Computed values

formula  space group  experiment  method  result
Sr3Pb2Mn5O15  #166  -  r²SCAN+U  maximum local magnetic moment 2.55 μB; magnetization 0.00 T; magnetic energy difference ΔE = E_other − E_FM (lowest-energy other order) -58 meV per magnetic atom
ordered W0.5Mo0.5NiSi  #36  -  r2SCAN  bulk modulus B 279 GPa
NaSr2GdTe4  #166  -  r2SCAN  total magnetic moment per atom 0.00 μ_B/atom
CdSbS2Cl  #62  -  DD-RSH-CAM with spin-orbit coupling  theoretical E_gap 2.61 eV
TlBa2BiO6  #148  -  r2SCAN  volume per atom 15.9 A^3/atom
D019 VCo3  #194  -  r2SCAN  theoretical E_gap 0.00 eV
ZrCl2  #12  ZrCl2 (R3m): volume 21.33 Å³/atom (diffraction)  r²SCAN+D4  volume per atom 22.5 A^3/atom
Gd2BeO4  Cmc21  -  r2SCAN  ΔH_f -3.38 eV per atom
CsAgF3  #140  -  r2SCAN  density ρ 5.53 g/cm3; cohesive energy (E_coh) 3.32 eV per atom
LaNF  #12  -  r²SCAN+rVV10  total magnetic moment per atom 0.00 μ_B/atom
Ba2AuP  #227  -  r2SCAN  volume per atom 36.8 A^3/atom
RbTi(CO3)2  #118  -  r²SCAN+rVV10  volume per atom 14.4 A^3/atom